[GGA-PBE] K₂MnPI in No. 46, +2% biaxial strain in the (100) plane (remark: not the ground state; doubtful: the gap is so narrow that the bands may be inverted): average electron effective mass = 1.05 m0
[SevenNet-0 (machine-learned potential)] SrCeCuO₄ in No. 107, at 10 GPa: cell volume per atom = 12.3 Å³ per atom
[r²SCAN] ErCoAuB₂ in No. 119: DOS within ~0.2 eV of E_F = 0.469 states/eV per atom, spin polarization near the Fermi level = 8.27 %, maximum local spin moment = 2.911 μB
[HSE] Na2NiTiO4 in P2/m, +0.75% biaxial strain in the (100) plane: maximum local spin moment = 1.695 μB
[r²SCAN+rVV10] In4TeSe2S in P3m1: lowest ω_opt(Γ) (< 0 if imaginary) = 18.39 cm⁻¹
[PBE0] InSc₂N₃ in No. 71: calculated minimum direct band gap = 3.587 eV
[GGA-PBE] wurtzite InSb in P63mc: cell volume per atom = 36.5 Å³ per atom [measured: InSb (F-43m): volume 34.12 Å³/atom (diffraction)]
[GGA-PBEsol] HfZrO4 in I41/a: lowest ω_opt(Γ) (< 0 if imaginary) = 83.69 cm⁻¹
[PBE+U] Sr₂Eu₂Pd₇Sn₉ in No. 115: net spin moment = 0.71 μ_B/atom
[r²SCAN] TaNbP₂ in No. 25, -0.5% biaxial strain in the (010) plane: cell volume per atom = 15.7 Å³ per atom
[PBE+D3(BJ)] 1T-TiSe₂, at 1 GPa: cell volume per atom = 20.0 Å³ per atom [measured: TiSe2 (P-3m1) at ambient pressure: volume 21.80 Å³/atom (diffraction)]
[PET-OMAD-S (machine-learned potential)] Ge3Si3N8 in Cc: Voigt–Reuss–Hill shear modulus = 105.7 GPa, VRH Young's modulus = 268.7 GPa, ν_VRH = 0.271, H_V (empirical estimate) = 15.97 GPa, longitudinal wave speed c_L in a polycrystal = 8.855 km s⁻¹, polycrystalline shear wave velocity = 4.966 km s⁻¹
[GGA-PBE] MgZnSe₂ in No. 166, +2% uniaxial strain along [0001], other dimensions held: energy relative to the unstrained structure = 2.854 meV atom⁻¹, applied uniaxial stress (σ > 0 for tension) = 2.359 GPa
[PBE+D3(BJ)-ATM] In₂GaAlS₆ in No. 187: cell volume per atom = 20.8 Å³ per atom
[GGA-PBEsol] InGa4As5 in I-4m2, -2% biaxial strain in the (110) plane: cell volume per atom = 23.2 Å³ per atom
[r²SCAN+rVV10] CoNiSi₂ in No. 31, +2.25% shear strain between [001] and [010]: DOS within ~0.2 eV of E_F = 0.301 states/eV per atom
[DFT-LDA] MgZn₄O₅ in No. 8, -3.6% biaxial strain in the (100) plane, other dimensions held: calculated VBM–CBM gap = 1.29 eV [measured: Zn0.8Mg0.2O (alloy, wurtzite, P63mc): optical gap 3.75 eV (film, 300 K, nominal composition, Mg fraction 0.1725 by EDX, Tauc plot of absorption)]
[GGA-PBEsol] L10 NiFe in No. 123 (remark: without LO-TO splitting): highest phonon wavenumber at q = 0 (without LO–TO splitting) = 300 cm⁻¹
[r²SCAN+rVV10] AlPSe₃ in No. 148, on the lattice of FePSe3: DOS within ~0.2 eV of E_F = 0.281 states/eV per atom
[rigid-ion Morse (force field)] BaAl₂SnO₆ in No. 155: cell volume per atom = 11.1 Å³ per atom
[PET-OMat-S (machine-learned potential)] K5NaSe3 in P-62m: formation energy = -0.94 eV per atom
[GGA-PBE] InGaAs2 in P3m1, +3% biaxial strain in the (11-20) plane: cell volume per atom = 27.8 Å³ per atom
[MACE-MPA-0+D3(BJ) (machine-learned potential)] LaScAl2O6 in P4/mmm: c44 = 104.5 GPa
[PET-OMAD-S (machine-learned potential)] ZrTiSiGe in No. 6, -0.75% biaxial strain in the (001) plane: cell volume per atom = 16.3 Å³ per atom
[GGA-PBEsol] MoSi2-type Hf₂Cu in No. 139, -1.2% uniaxial strain along [001]: strain averaged over the two transverse directions = 0.433 %
[GW (G0W0 from PBEsol)] GeC in P3m1, -4.5% biaxial strain in the (0001) plane: calculated minimum direct band gap = 4.153 eV
[HSEsol] BaCaTi2O6 in Fm-3m, +3% biaxial strain in the (110) plane: calculated minimum direct band gap = 3.006 eV
[r²SCAN] GaAlPSb in No. 119: formation energy = -0.36 eV per atom
[GGA-PBEsol] Sr₂Cu₃O₄I₂ in No. 139: density = 5.234 g/cm3, mean NN distance = 2.310 Å, a-axis length = 5.501 Å, lattice parameter c = 14.34 Å, I-site bond length averaged over the 6 nearest neighbours = 3.407 Å
[PET-MAD-S 1.6 (machine-learned potential)] GeSi₇ in No. 6, -2.4% uniaxial strain along [001] (remark: without LO-TO splitting): highest phonon wavenumber at q = 0 (without LO–TO splitting) = 509 cm⁻¹
[GGA-PBE] W₅Mo₂ in No. 69, +3% biaxial strain in the (001) plane, other dimensions held: mean NN distance = 2.781 Å, shortest bond length from Mo to its first coordination sphere = 2.778 Å, longest Mo–neighbour distance in the first coordination sphere = 2.834 Å
[GGA-PBEsol] GeSi₂N₄ in No. 6, -2.4% biaxial strain in the (001) plane: cell volume per atom = 10.8 Å³ per atom